Simulation summary

When Mg₃WN₄ in No. 12 (+1% biaxial (001) strain at constant perpendicular cell length) is calculated with DFT (PBEsol), the theoretical bandgap is 1.81 eV.
We ran HSE06 hybrid DFT on ScNi2Zn in P4/mmm and found that its theoretical bandgap is 0.00 eV.
In the lab, AuIn (phase not stated) shows a band gap of 0 eV (a metal, no gap). When AuIn in No. 11 is calculated with optPBE-vdW, the theoretical bandgap is 0.00 eV.
We ran HSE12s on Cu₃Se₂ in No. 155 (biaxially strained by +3.6% in the (0001) plane) and found that its theoretical bandgap is 0.00 eV.
In the lab, CaMoO4 (I41/a) shows a band gap of 4.76 eV (single crystal, optical absorption edge). We ran GW (G0W0 from PBE) on powellite (CaMoO₄) and found that its theoretical bandgap is 5.60 eV.
We ran N12 on BSiAsN₄ in No. 146 and found that its theoretical bandgap is 4.00 eV.
When Mn₄FeNi₃ in No. 47 is calculated with BEEF-vdW, the theoretical bandgap is 0.00 eV.
When Mg₂PtPd₃ in No. 65 (biaxially strained by +0.75% in the (001) plane) is calculated with HSE06 hybrid DFT, the theoretical bandgap is 0.00 eV.
We ran r2SCAN meta-GGA on a two-dimensional structure of TiS₂ (ε_biax = +1% in plane) and found that its theoretical bandgap is 0.47 eV.
We ran HSE06 hybrid DFT on PbMgSe₂ in No. 59 and found that its theoretical bandgap is 1.55 eV.
When Pt3PdTe8 in R-3m is calculated with HSE06+D3(BJ), the theoretical bandgap is 0.00 eV.
We ran vdW-DF-cx on Mg₂ScAs₂ in No. 164 (-3% biaxial (10-10) strain at constant perpendicular cell length) and found that its theoretical bandgap is 0.00 eV.